Simulation summary

Al(C4O4)(OH)·3H2O [P-1]
functional: r2SCAN+rVV10
gap slope with pressure: -54.3 meV/GPa
computed gap slope with log volume: 1.20 eV
computed least direct gap slope with log volume: 1.21 eV
hydrostatic bulk modulus: 22.0 GPa

EuRhO₃ [Pnma]
functional: r2SCAN
gap slope with pressure: 1.5 meV/GPa
computed gap slope with log volume: -0.29 eV
computed least direct gap slope with log volume: -0.36 eV
log moment slope with log volume: 0.17
hydrostatic bulk modulus: 194 GPa

Na₂Hg(CO₃)₂ [R3̄]
functional: r2SCAN
gap slope with pressure: 59.1 meV/GPa
computed gap slope with log volume: -3.73 eV
computed least direct gap slope with log volume: -2.62 eV
hydrostatic bulk modulus: 63.0 GPa

SrSc2O4 [Cmcm]
functional: r2SCAN
gap slope with pressure: -4.6 meV/GPa
computed gap slope with log volume: 0.71 eV
computed least direct gap slope with log volume: 0.84 eV
hydrostatic bulk modulus: 155 GPa

Rb2Cu(SO4)2·6H2O [P21/c]
functional: r2SCAN
gap slope with pressure: -66.3 meV/GPa
computed gap slope with log volume: 1.77 eV
computed least direct gap slope with log volume: 1.77 eV
hydrostatic bulk modulus: 26.7 GPa

YSc3(BO3)4 [P-1]
functional: r2SCAN
gap slope with pressure: 29.1 meV/GPa
computed gap slope with log volume: -4.71 eV
hydrostatic bulk modulus: 162 GPa

Hf₂N₂S [Immm]
functional: r2SCAN
gap slope with pressure: -1.3 meV/GPa
computed gap slope with log volume: 0.18 eV
computed least direct gap slope with log volume: 0.18 eV
hydrostatic bulk modulus: 141 GPa

TmCrTeO₆ [P3̄1c]
functional: r2SCAN+U
remark: 4f levels left out; 4f moments left out
gap slope with pressure: 21.5 meV/GPa
computed gap slope with log volume: -3.57 eV
log moment slope with log volume: 0.12
hydrostatic bulk modulus: 166 GPa

Zn2GeSiN4 [I-4]
functional: r2SCAN
gap slope with pressure: 35.5 meV/GPa
computed gap slope with log volume: -7.18 eV
computed least direct gap slope with log volume: -6.54 eV
hydrostatic bulk modulus: 202 GPa

gallium sesquisulfide [Imm2]
functional: r2SCAN
gap slope with pressure: 59.6 meV/GPa
computed gap slope with log volume: -2.11 eV
computed least direct gap slope with log volume: -2.00 eV
hydrostatic bulk modulus: 35.4 GPa
experiment: Ga2S3 (Cc): bulk modulus 49 GPa (powder, high-pressure X-ray diffraction data of Lai et al.)

Na2P2S6 [P21/m]
functional: r2SCAN
gap slope with pressure: -49.7 meV/GPa
computed gap slope with log volume: 0.64 eV
hydrostatic bulk modulus: 12.8 GPa

Cs₂ZrTe₃ [Cmcm]
functional: r2SCAN+rVV10
gap slope with pressure: -124 meV/GPa
computed gap slope with log volume: 2.02 eV
computed least direct gap slope with log volume: 2.02 eV
hydrostatic bulk modulus: 16.4 GPa

ordered Mg₀.₅Cd₀.₅O [Cm]
functional: r2SCAN
gap slope with pressure: 13.3 meV/GPa
computed gap slope with log volume: -1.51 eV
computed least direct gap slope with log volume: -1.51 eV
hydrostatic bulk modulus: 113 GPa

BiMg₂HfO₆ [R3]
functional: r2SCAN
gap slope with pressure: -2.7 meV/GPa
computed gap slope with log volume: 0.38 eV
computed least direct gap slope with log volume: -2.52 eV
log moment slope with log volume: 0.14
hydrostatic bulk modulus: 138 GPa

Bi2Ge2Te5 [R3m]
functional: r2SCAN+rVV10
gap slope with pressure: -75.8 meV/GPa
computed gap slope with log volume: 2.26 eV
computed least direct gap slope with log volume: 1.30 eV
hydrostatic bulk modulus: 29.8 GPa

Bi5Al3Cl12 [R-3c]
functional: r2SCAN+rVV10
gap slope with pressure: -18.5 meV/GPa
computed gap slope with log volume: 0.37 eV
computed least direct gap slope with log volume: -0.06 eV
hydrostatic bulk modulus: 20.1 GPa

Y₆ZnSi₂S₁₄ [P3]
functional: r2SCAN
gap slope with pressure: -38.9 meV/GPa
computed gap slope with log volume: 2.71 eV
computed least direct gap slope with log volume: 2.69 eV
hydrostatic bulk modulus: 69.8 GPa

SnV(PO₄)₂ [P2₁/m]
functional: r2SCAN+U
gap slope with pressure: 2.9 meV/GPa
computed gap slope with log volume: -0.16 eV
computed least direct gap slope with log volume: -0.13 eV
log moment slope with log volume: -0.01
hydrostatic bulk modulus: 54.6 GPa

tetragonal lead(II) tungstate
functional: r2SCAN
gap slope with pressure: -64.2 meV/GPa
computed gap slope with log volume: 4.87 eV
computed least direct gap slope with log volume: 4.21 eV
hydrostatic bulk modulus: 75.9 GPa
experiment: pressure slope of the gap -62 meV/GPa (scheelite, direct gap), bulk modulus 64 GPa (scheelite, 298 K, isothermal, K' fixed at 4, high-pressure X-ray diffraction)

CaY2Si3O10 [P-1]
functional: r2SCAN
gap slope with pressure: 31.4 meV/GPa
computed gap slope with log volume: -2.89 eV
computed least direct gap slope with log volume: -2.77 eV
hydrostatic bulk modulus: 91.9 GPa

NiVSbO₆ [P3̄1c]
functional: r2SCAN+U
gap slope with pressure: -12.7 meV/GPa
computed gap slope with log volume: 1.85 eV
computed least direct gap slope with log volume: 1.93 eV
log moment slope with log volume: 0.02
hydrostatic bulk modulus: 146 GPa

Dy₂Mo₂O₇ [I4₁/a]
functional: r2SCAN+U
remark: 4f levels left out; 4f moments left out
gap slope with pressure: -10.4 meV/GPa
computed gap slope with log volume: 2.07 eV
computed least direct gap slope with log volume: 1.29 eV
log moment slope with log volume: 0.15
hydrostatic bulk modulus: 200 GPa

Sb₄SiTe₇ [P3̄m1]
functional: r2SCAN+rVV10
gap slope with pressure: -223 meV/GPa
computed gap slope with log volume: 6.83 eV
computed least direct gap slope with log volume: 6.83 eV
hydrostatic bulk modulus: 30.6 GPa

Zr(NH₃)F₄ [P1̄]
functional: r2SCAN+rVV10
gap slope with pressure: -14.1 meV/GPa
computed gap slope with log volume: 0.57 eV
computed least direct gap slope with log volume: 0.17 eV
hydrostatic bulk modulus: 40.4 GPa

Ga₂TeSe₂ [Cc]
functional: r2SCAN+rVV10
gap slope with pressure: 61.6 meV/GPa
computed gap slope with log volume: -2.03 eV
computed least direct gap slope with log volume: -2.03 eV
hydrostatic bulk modulus: 33.0 GPa

lead(II) telluride [P6₃/mmc]
functional: r2SCAN+rVV10
gap slope with pressure: -117 meV/GPa
computed gap slope with log volume: 4.89 eV
computed least direct gap slope with log volume: 2.78 eV
hydrostatic bulk modulus: 41.8 GPa
experiment: PbTe (Fm-3m): pressure slope of the gap -70 meV/GPa, bulk modulus 41.1 GPa (303 K)

InPF₆ [R3̄m]
functional: r2SCAN
gap slope with pressure: -148 meV/GPa
computed gap slope with log volume: 2.57 eV
computed least direct gap slope with log volume: 1.78 eV
hydrostatic bulk modulus: 17.4 GPa

CsSmGeSe₄ [P2₁2₁2₁]
functional: r2SCAN+rVV10
remark: 4f levels left out
gap slope with pressure: -74.7 meV/GPa
computed gap slope with log volume: 1.70 eV
computed least direct gap slope with log volume: 0.13 eV
hydrostatic bulk modulus: 22.8 GPa

C₁₅H₁₉ClO₃ [P1̄]
functional: r2SCAN+rVV10
gap slope with pressure: -57.5 meV/GPa
computed gap slope with log volume: 0.53 eV
computed least direct gap slope with log volume: 0.50 eV
hydrostatic bulk modulus: 9.2 GPa

KC₆OF₅·2H₂O [C2/c]
functional: r2SCAN+rVV10
gap slope with pressure: -1.9 meV/GPa
computed gap slope with log volume: 0.04 eV
computed least direct gap slope with log volume: 0.04 eV
hydrostatic bulk modulus: 22.7 GPa

CuNiF₄ [Cmmm]
functional: r2SCAN+U
gap slope with pressure: -0.9 meV/GPa
computed gap slope with log volume: 0.12 eV
computed least direct gap slope with log volume: 0.11 eV
log moment slope with log volume: 0.07
hydrostatic bulk modulus: 128 GPa

orthorhombic FeGaO3 [Pna21]
functional: r2SCAN+U
gap slope with pressure: -1.6 meV/GPa
computed gap slope with log volume: 0.30 eV
computed least direct gap slope with log volume: 0.07 eV
log moment slope with log volume: 0.09
hydrostatic bulk modulus: 193 GPa
experiment: bulk modulus 226 GPa (Pc2_1n)